Computed values

NaAlSe2 (I-42d, tetragonal) (+1.6% strain along [110], no Poisson relaxation) was studied in PET-OMat-S+D3(BJ) (machine-learned potential) (remark: doubtful: it relaxed to a cell whose proportions differ from the given one's by over 8%), where its energy relative to the unstrained cell equals 0.984 meV/atom and its uniaxial stress, positive in tension equals 0.728 GPa.
Within PBEsol, TaRuAgO6 (P312) is found to have a density of states within about 0.2 eV of the Fermi level of 0.456 states/eV per atom, a spin polarisation near the Fermi level of 17.20 % and a largest spin moment on one atom of 1.173 μB.
Within BEEF-vdW, TaTiPt10 (C2/m, monoclinic) (remark: doubtful: it includes the strain energy of another functional's geometry) is found to have a formation energy of -0.5 eV/atom.
Within SCAN, LaYAl2O6 (R32) (remark: doubtful) is found to have a hole mass (harmonic mean over directions) of 1.037 m_e.
Within r2SCAN+SOC, La2Au3Al4Ge (P-4m2, tetragonal) is found to have a computed band gap of 0.0 eV.
Within r2SCAN, Zn2MoO4 (C2/c, monoclinic) (remark: doubtful) is found to have an electron effective mass of 0.54 m_e.
Within PET-OMat-S (machine-learned potential), B2Al4N5As (P3m1, trigonal) (remark: without LO-TO splitting) is found to have a highest zone-center phonon of 1098 cm-1.
Rh5Ge (C2/m, monoclinic) (under 3 GPa pressure) was studied in r2SCAN, where its lattice constant a equals 4.649 Å, its lattice constant b equals 8.090 Å, its lattice constant c equals 4.622 Å, its density equals 11.89 g/cm³, its mean distance to the nearest neighbour equals 2.665 Å and its shortest distance from Ge to its first shell of neighbours equals 2.664 Å.
MnFe2MgN (P4/mmm, tetragonal) (under biaxial strain of +2% in the (001) plane) was studied in sX-LDA, where its largest spin moment on one atom equals 3.901 μB.
Sr2SnO2S2 (C2/m) was studied in PBEsol+D3, where its computed smallest direct gap equals 2.292 eV.
NbCoPtAl (F-43m, cubic) was studied in MACE-MPA-0 (machine-learned potential), where its lowest optical phonon at the zone centre (negative if imaginary) equals 39.58 cm⁻¹.
Within HSE06, Ba3Cu6SiGe2 (C2/m, monoclinic) (C2/m-type order, 56% pairs of dissimilar atoms) is found to have a density of states within about 0.4 eV of the Fermi level of 0.325 states/eV per atom.
LiSbO3 (R-3c) was studied in SevenNet-l3i5 (machine-learned potential), where its volume equals 11 Å³/atom. Measurements on LiSbO3 (Pnna) find a volume of 10.78 Å³/atom (diffraction).
Tl2WBr6 (Fm-3m, cubic) was studied in LDA (remark: doubtful: it includes the strain energy of another functional's geometry), where its formation energy equals -0.8 eV/atom.
Within r2SCAN+D3(BJ), C22H12S2 (P21) (at 2 GPa) (remark: doubtful) is found to have an electron effective mass of 1.74 m_e.
Within PET-OMat-S (machine-learned potential), Fe3Ni7 (C2/m, monoclinic) is found to have a formation energy of -0.1 eV/atom.
Within HSE06, UReB3 (P63/mmc) (+3.6% biaxial strain in the (0001) plane) is found to have a computed band gap of 0.0 eV.
Within PET-OMat-S (machine-learned potential), MnPd10 (C2/m, monoclinic) is found to have a lowest optical phonon at the zone centre (negative if imaginary) of 86.26 cm⁻¹.
Within HSE06+D3(BJ), C2H8ClN5O (P-1, triclinic) (uniaxially strained by -4.5% along [001]) (remark: doubtful) is found to have an electron effective mass of 4.25 m_e.
MgTe (magnesium telluride) (F-43m, cubic) was studied in HSE06, where its volume equals 34 Å³/atom. Experimentally, MgTe (P63mc) has a volume of 32.42 Å³/atom (diffraction).
Pt4Ge (P-1, triclinic) was studied in optPBE-vdW, where its density of states within about 0.2 eV of the Fermi level equals 0.635 states/eV per atom.
Zn4O3S (I-42m) (-1.6% uniaxial strain along [110]) was studied in PBEsol, where its computed smallest direct gap equals 0.722 eV.
Y2Ru3Cu (R-3m) (+3.6% biaxial strain in the (0001) plane) was studied in r2SCAN, where its lattice constant a equals 5.439 Å, its lattice constant c equals 12.64 Å, its density equals 8.378 g/cm³, its mean distance to the nearest neighbour equals 2.774 Å, its shortest distance from Y to its first shell of neighbours equals 3.069 Å and its longest distance from Y to its first shell of neighbours equals 3.314 Å.
Within BEEF-vdW, MnNiSi4 (P4/mmm, tetragonal) is found to have a density of states within about 0.2 eV of the Fermi level of 0.510 states/eV per atom.
ScNi2B2C (scandium nickel borocarbide) (I4/mmm, tetragonal) was studied in PET-OMat-S (machine-learned potential), where its formation energy equals -0.5 eV/atom.
PtTe (P6_3/mmc, hexagonal) was studied in rSCAN, where its volume equals 22 Å³/atom. Experimentally, PtTe (P63/mmc) has a volume of 19.93 Å³/atom (diffraction).
Mg6MnAs2 (P-62m, hexagonal) (uniaxially strained by -1.5% along [0001]) was studied in TPSS, where its magnetic moment equals 0.4 μB/atom.
Within r2SCAN+D3(BJ)-ATM, SrSb4O6Br2 (I4/mmm, tetragonal) (+1.5% biaxial strain parallel to (001), zero out-of-plane strain) is found to have an energy relative to the unstrained cell of 5.464 meV/atom and a mean in-plane stress, positive in tension of 3.149 GPa.
rutile VO2 (P42/mnm) was studied in vdW-DF, where its density of states within about 0.2 eV of the Fermi level equals 0.501 states/eV per atom, its spin polarisation near the Fermi level equals 99.06 % and its largest spin moment on one atom equals 1.041 μB.
La5CSe4 (I4, tetragonal) was studied in PBEsol, where its computed band gap equals 0.0 eV.
BaZrIrAl (F-43m, cubic) was studied in MACE-MPA-0 (machine-learned potential), where its formation energy equals 0.1 eV/atom.
Within v2-sregTM, Hf2CAs (P6_3/mmc, hexagonal) is found to have a density of states within about 0.2 eV of the Fermi level of 0.462 states/eV per atom.